- Ca3PdGe3 (space group No. 63), neutral Ge_i, 28-atom cell: GGA-PBEsol average DOS within approximately ±0.4 eV of the Fermi level 0.400 states/eV per atom
- Ta3Al2C(001) surface (space group No. 213), 7.0 Å film: PET-OMAD-S (machine-learned potential) surface energy γ 2.9 J/m2
- Mg2Pt5As2 (space group No. 123): r2SCAN meta-GGA (remark: doubtful: the cell is unstable against strain in DFT) elastic constant C11 206.4 GPa, elastic constant C12 81.95 GPa, elastic constant C13 149.0 GPa, elastic constant C33 226.9 GPa, elastic constant C44 -1.62 GPa
- Cs2Te3 (space group No. 36): GGA-PBEsol average volume per atom 43 Å³ per atom
- α-WO3 (space group No. 129): HSEsol calculated width of the largest electronic gap close to E_F 1.708 eV, calculated HOMO-LUMO energy gap ΔE_HL 1.708 eV [experiment: WO3 (P21/c): band gap = 2.7 eV]
- SbSeCl (space group No. 186), two-dimensional structure, 3 layers: HSE06+D3 cleavage energy E_cl 0.2 J/m2
- Ga3NAsSb (space group Imm2), (100) surface, 5.6 Å film: HISS electron affinity χ 4.5 eV
- ZrVCu2Ge4 (space group No. 99), Al_Ge (next to 4 Cu and 4 V), 1 in 16: HSE06 hybrid DFT average DOS within approximately ±0.4 eV of the Fermi level 0.235 states/eV per atom
- MoPt2, (001) film, about 12 Å thick, with Au for the outermost Pt: PBEsol+SOC electron work function 5.3 eV
- Eu2CN2Cl2(100) surface (space group No. 12), 14.2 Å film: r2SCAN meta-GGA surface energy γ 0.8 J/m2
- Zn6Se5Te (space group P31m), (10-10) surface, 6.0 Å film: GGA-PBEsol electron affinity χ 3.5 eV
- NiRhF6 (space group R-3): r2SCAN meta-GGA length of lattice vector a 4.916 Å, unit cell dimension c 13.47 Å, density 4.869 g/cm^3, average nearest-neighbor distance 1.932 Å, minimum interatomic distance 1.927 Å
- NiFe2Se4 (space group C2/m), (001) surface, 10.4 Å film: GGA-PBEsol total magnetic moment per atom 0.5 μB/atom
- NbCuAl(100) surface (space group No. 107), 8.6 Å film: r2SCAN meta-GGA surface energy γ 2.3 J/m2
- YMn3Al4O12 (space group No. 204), Zn_Mn, 1 in 6: GGA-PBEsol (remark: not the ground state; doubtful) total spin moment per cell 19 μB
- Y2ScAu2 (space group P4/mbm), (101) surface, 11.8 Å film: GGA-PBEsol electron work function 3.3 eV
- kotulskite (PdTe) (space group No. 194), (11-20) face, 8.3 Å film: HSE12s (remark: doubtful: it includes the strain energy of another functional's geometry) surface energy γ 0.5 J/m2
- ZrTi2VN4 (space group No. 22), neutral v_Zr, 32-atom cell, from the pure elements: r2SCAN meta-GGA E_form 3.6 eV
- BSi2P(110) surface (space group No. 122), 5.3 Å film: GGA-PBEsol surface energy γ 1.8 J/m2
- Rh8Co(001) surface (space group No. 139), 7.5 Å film: GGA-PBEsol (remark: not the ground state) surface energy γ 2.8 J/m2
- AgIn (space group No. 191): GGA-PBEsol ΔE_f 0.0 eV/atom
- L21 GdPd2In(110) surface, 7.1 Å film: GGA-PBEsol surface energy γ 1.1 J/m2
- Ru2CoAg(11-20) surface (space group No. 156), 5.4 Å film: MACE-MPA-0 (machine-learned potential) surface energy γ 1.9 J/m2
- NaClF2 (space group No. 166): DFT-LDA average volume per atom 16 Å³ per atom
- CdZn3S4(010) surface (space group No. 8), 9.6 Å film: HSE06 hybrid DFT calculated band-gap energy 3.3 eV [experiment: Cd0.25Zn0.75S (alloy, P63mc): band gap = 3.2 eV (film, optical absorption)]
- CaH2F4 (space group Fddd), (010) surface, 5.0 Å film: HSE06 hybrid DFT surface energy γ 0.3 J/m2
- Ca2CdSb2(001) surface (space group No. 62), 8.7 Å film: r2SCAN+rVV10 (remark: doubtful: it includes the strain energy of another functional's geometry) surface energy γ 0.7 J/m2
- Fr4NaLi3Te4 (space group No. 121): r2SCAN meta-GGA reciprocal of the direction-averaged inverse hole effective mass 0.845 m₀, energy of mixing ΔE_mix (reference states: FrNaTe and FrLiTe, both in space group P4/nmm) 7.326 meV atom⁻¹
- Ga4Se3S (space group P-6m2): r2SCAN meta-GGA (remark: doubtful: it includes the strain energy of another functional's geometry) ΔE_f -0.7 eV/atom
- Ag2Al(010) surface (space group No. 11), 6.0 Å film: HISS calculated band-gap energy 0.0 eV
- G-phase MnAl12, Pb_Mn, 1 in 4: HSE06 hybrid DFT average DOS within approximately ±0.4 eV of the Fermi level 0.305 states/eV per atom
- YScGa(100) surface (space group No. 129), 10.6 Å film: GGA-PBEsol surface energy γ 1.3 J/m2